DFT results

formula & space group & case & theory & volume per atom [Å³ per atom] & lab value \\
\hline
face-centered tetragonal In & - & - & r²SCAN+SOC & 26.3 & volume 26.02 Å³/atom (diffraction) \\
FeSe & Cmme & at 1 GPa & rev-vdW-DF2 & 17.8 & FeSe (P4/nmm) at ambient pressure: volume 19.65 Å³/atom (293 K, diffraction) \\